Simulation summary

rock-salt NTi (space group Fm-3m, cubic) by optB88-vdW → bulk modulus B 285 GPa [experimental value: bulk modulus = 292 GPa]
HfO3Sr (space group Pnma, orthorhombic) by AM05 → average volume per atom 13.6 Å³/atom
Tl2Te (space group C2/c) by r²SCAN+D4 → average volume per atom 33.9 Å³/atom [experimental value: volume = 32.68 Å³/atom (293 K, diffraction)]
Ag6Mo10O33 (space group P-1, triclinic), on the r2SCAN+D4 structure by DFT-r2SCAN (remark: of the electrons alone, at long wavelengths) → index of refraction 2.26, birefringence 0.167
CaF2 (space group Fm-3m, cubic), on the r2SCAN structure by r²SCAN with independent particles and r²SCAN's gap, at long wavelengths → index of refraction 1.50, birefringence 0.000 [experimental value: refractive index = 1.42 (at 2000 nm, 298 K); CaF2 (Fm-3m): size of the birefringence = 0.0025 (evaporated film, from columnar microstructure, optic axis normal to film)]
FeSb2O4 (space group P42/mbc) by revPBE+D3 (remark: D3 may have made this false; without LO-TO splitting) → top zone-centre optical mode 691 cm-1 [experimental value: highest zone-centre phonon = 709 cm⁻¹ (polarised Raman)]
sillenite Bi12O20Si by DFT-HSE06 → average volume per atom 15.9 Å³/atom [experimental value: volume = 15.63 Å³/atom (diffraction)]
gamma-InSe by MS2 → average volume per atom 30.7 Å³/atom
YbTe (space group Fm-3m) by OFR2 → transverse optical phonon frequency at the Γ point 125 cm-1 [experimental value: zone-centre TO phonon = 98 cm⁻¹ (IR)]
δ-NTa (space group Fm-3m, cubic) by vdW-DF-cx → average volume per atom 10.5 Å³/atom [experimental value: NTa (P6/mmm): volume = 11.28 Å³/atom (diffraction)]
wurtzite AlN (space group P63mc, hexagonal) by r²SCAN+D4 → bulk modulus B 213 GPa [experimental value: bulk modulus = 194 GPa (4-coordinated)]
Pd2ZrSn (space group Fm-3m) by DFT-PBE → formation enthalpy -0.73 eV atom⁻¹
hetaerolite (Mn2O4Zn) by PBE0 → theoretical VBM–CBM gap 3.86 eV [experimental value: band gap = 1.7 eV (spinel, p-type)]
Al2Y (space group Fd-3m, cubic) by DFT (LDA) → G (polycrystalline average) 67.2 GPa, tensile modulus (isotropic) 161 GPa, polycrystalline Poisson's ratio ν 0.198, single-crystal elastic constant C11 190 GPa, single-crystal elastic constant C12 38.3 GPa, single-crystal elastic constant C13 38.3 GPa [experimental value: C11 = 171 GPa]
hambergite (BBe2HO4) by RPBE → lattice constant a 4.498 Å, lattice constant b 10.106 Å, cell length c 12.505 Å [experimental value: a = 4.43, b = 9.776, c = 12.194 Å (diffraction, on the paper's own axes)]
CRe2 (space group P63/mmc, hexagonal) by r²SCAN+rVV10 → formation enthalpy -0.10 eV atom⁻¹